Computed values

When CuLiO₂ (Cmcm, No. 63) is calculated with LDA (VWN) (remark: doubtful: it includes the strain energy of another functional's geometry), the energy relative to the C2/m structure is 71.86 meV/atom.
We ran PBE on Fe₂Mn (P3̄m1, No. 164) ((0001) biaxial strain, ε = -0.75%) and found that its density of states within about 0.2 eV of the Fermi level is 1.230 states/eV per atom, its mean Fermi velocity is 2.766 10⁵ m/s, its spin polarisation near the Fermi level is 52.00 %, its largest spin moment on one atom is 2.066 μB, its energy relative to the unstrained cell is 1.975 meV/atom and its mean in-plane stress, positive in tension is -3.449 GPa.
We ran PET-OMAD-S (machine-learned potential) on Ru₂ZrBa₃O₉ (P6₃/mmc, No. 194) ((0001) biaxial strain, ε = -2.4%) and found that its volume is 13.2 Å³ per atom. As measured, unstrained Ru2ZrBa3O9 (P63/mmc) has a volume of 13.76 Å³/atom (diffraction).
We ran PBEsol on Zn₆CdSe₃Te₄ (R3m, No. 160) ((0001) biaxial strain, ε = +2%) and found that its volume is 27.0 Å³ per atom.
We ran PBE on ZrCrN2 (P-6m2) and found that its energy of formation is -0.74 eV per atom.
When MoTiS₄ (P6̄m2, No. 187) ((0001) biaxial strain, ε = -1.5%) is calculated with PBE+D3(BJ), the lattice constant a is 3.170 Å, the lattice constant c is 11.92 Å, the density is 4.355 g/cm³, the mean distance to the nearest neighbour is 2.398 Å, the shortest distance from Mo to its first shell of neighbours is 2.402 Å and the longest distance from Mo to its first shell of neighbours is 2.402 Å.
When an isolated sheet of In₂Sc₂SeTe₅ is calculated with PBE (remark: doubtful), the ionization potential is 5.46 eV.
We ran PBEsol on ZnSiSb₂ (P4/mmm, No. 123) and found that its energy of formation is 0.34 eV per atom.
When an isolated sheet of Mo₂WS₄TeSe (biaxial in-plane strain ε = +3%) is calculated with LAK (remark: doubtful), the electron affinity is 3.98 eV.
When Pt₂FeMn (I4̄m2, No. 119) (uniaxial [001] strain of -0.5%) is calculated with PBE, the density of states within about 0.2 eV of the Fermi level is 0.698 states/eV per atom, the mean Fermi velocity is 3.212 10⁵ m/s, the spin polarisation near the Fermi level is 54.47 %, the largest spin moment on one atom is 3.516 μB, the energy relative to the unstrained cell is 0.209 meV/atom and the uniaxial stress, positive in tension is -0.808 GPa.
We ran SevenNet-0 (machine-learned potential) on ZrSiO₄ (P2, No. 3) and found that its volume is 17.6 Å³ per atom. In the lab, ZrSiO4 (I41/amd) shows a volume of 10.88 Å³/atom (diffraction).
We ran r2SCAN on Au₃K₂ (Immm, No. 71) and found that its longest distance from K to its first shell of neighbours is 3.921 Å.
When Rb2PtH4 (I4/mmm) (on the lattice of K2PtH4) is calculated with WC, the calculated smallest direct gap is 2.868 eV.
When MnCoPtNi (Pmmm) is calculated with MS2, the density of states within about 0.2 eV of the Fermi level is 0.797 states/eV per atom, the mean Fermi velocity is 3.533 10⁵ m/s, the spin polarisation near the Fermi level is -26.52 % and the largest spin moment on one atom is 3.424 μB.
When AlInPSb (Pmm2, No. 25) ((001) biaxial strain, ε = -1%) is calculated with revPBE+D3(BJ), the energy relative to the unstrained cell is 1.452 meV/atom and the mean in-plane stress, positive in tension is -0.867 GPa.
When V₂AgF₇ (C2/c, No. 15) is calculated with PBE+U, the energy of formation is -2.83 eV per atom.